Calculations on WPtBaO6 (P312) with r2SCAN+D3(BJ) (remark: without LO-TO splitting) yield a maximum zone-center phonon frequency (no LO-TO splitting) of 765 cm-1.
Calculations on ordered Sn0.125Si0.875 (I-42m) with hybrid DFT (HSE06) yield a calculated band-gap energy of 1.02 eV.
Calculations on HgCdZn2S3Se (Pm) ((001) biaxial strain, ε = -1.2%) with GW (G0W0 from HSE06) yield a calculated direct gap Eg,dir of 1.847 eV.
With HSE06+D3(BJ), we obtain for niobium disulfide (C2/m) a calculated band-gap energy of 0.00 eV. In the lab, NbS2 (P63/mmc) shows a band gap of 0 eV (a metal, no gap).
With PET-OMat-S (machine-learned potential), we obtain for ordered In0.75Ga0.25 (I4/mmm) a heat of formation of 0.01 eV atom⁻¹.
With DFT-PBEsol, we obtain for ordered Al0.5Ga0.5 (Cm) an atomic volume of 22.0 Å3/atom.
Calculations on SnPbSeTe (P63mc) (on the lattice of SnCdSeTe) with rVV10 yield a calculated band-gap energy of 0.00 eV.
Calculations on WNbSi (Pnma) (using the HfWSi cell parameters) with DFT (r2SCAN) (remark: without LO-TO splitting) yield a maximum zone-center phonon frequency (no LO-TO splitting) of 415 cm-1.
Calculations on Sn3Se4Te2 (P-3m1) with rev-vdW-DF2 yield a K0 of 26 GPa.
With hybrid DFT (HSE06), we obtain for BaTe (Pm-3m) (at 3 GPa) an atomic volume of 35.0 Å3/atom. In the lab, BaTe (Fm-3m) at ambient pressure shows a volume of 42.62 Å³/atom (diffraction).
Calculations on Al7InN5As2P (Pm) with DFT (r2SCAN) yield an atomic volume of 14.7 Å3/atom.
With DFT (r2SCAN), we obtain for beta-Si3N4 (P63/m) (-2.25% uniaxial strain along [11-20]) a total energy per atom referenced to zero strain of 5.599 meV/atom and a uniaxial normal stress (compression negative) of -7.555 GPa.
Calculations on ceria (CeO2) (-4.5% (110) biaxial strain, out-of-plane dimension fixed) with DFT-PBEsol yield a total energy per atom referenced to zero strain of 82.10 meV/atom and an average in-plane stress (tensile positive) of -24.84 GPa.
With r2SCAN+SOC, we obtain for AuV8 (I4/mmm) ((001) biaxial strain, ε = +2%) a density of states within about 0.2 eV of the Fermi energy of 0.999 states/eV per atom.
With DFT (r2SCAN), we obtain for TiSi3C4 (P3m1) (under 5 GPa) a lattice parameter a of 3.102 Å, a cell length c of 10.32 Å, a D_calc of 3.478 g/cm^3, an average nearest-neighbour interatomic distance of 1.892 Å, a minimum first-shell distance around Si of 1.865 Å and a distance from Si to its farthest first-shell neighbor of 1.893 Å.
With DFT (r2SCAN), we obtain for KFrI2 (R-3m) (+3% (0001) biaxial strain, out-of-plane dimension fixed) (remark: without LO-TO splitting) a maximum zone-center phonon frequency (no LO-TO splitting) of 93 cm-1.